Li5TaO5 [No. 12], -1.6% uniaxial strain parallel to [100] by GGA-PBE => unit-cell parameter a 9.663 Å, cell parameter along the b axis 4.040 Å, c-axis length 5.845 Å, mass per unit volume 4.534 g/cm^3, average nearest-neighbor distance ⟨d_NN⟩ 1.966 Å, shortest center-to-vertex distance in the Ta coordination polyhedron 1.990 Å
anatase TiO2 [I41/amd], at 4 GPa by GGA-PBEsol => volume 11.1 Å3/atom; vs experiment: TiO2 (I41/amd) at ambient pressure: volume = 11.17 Å³/atom (diffraction)
B4N3P [Cm], +2.4% shear strain between [010] and [100] by r²SCAN => directional harmonic mean hole mass ⟨1/m_h*⟩⁻¹ 0.343 m₀, E(ε) − E(0) 3.153 meV atom⁻¹, shear stress component 5.723 GPa
FePtPdNi [No. 47], (010) biaxial strain, ε = -0.75% by GGA-PBEsol => net spin moment 1.16 μ_B/atom
titanium (Ti) [No. 225] by GFN1-xTB (tight binding) => volume 18.3 Å3/atom; vs experiment: Ti (P63/mmc): volume = 17.66 Å³/atom (diffraction)
HfZrN2 [No. 123], same cell size and shape as HfTiN2 by GGA-PBE (remark: without LO-TO splitting) => ω_max(Γ) 607 1/cm
CdGeI6, nanosheet, strained +0.8% along both in-plane axes by GGA-PBEsol => EA 5.67 eV
AuAlI4 [No. 12], pressurized to 3 GPa by PBE+D3(BJ) => cell parameter along the b axis 3.937 Å, mass per unit volume 6.854 g/cm^3, mean Al-site bond distance (CN = 6) 2.756 Å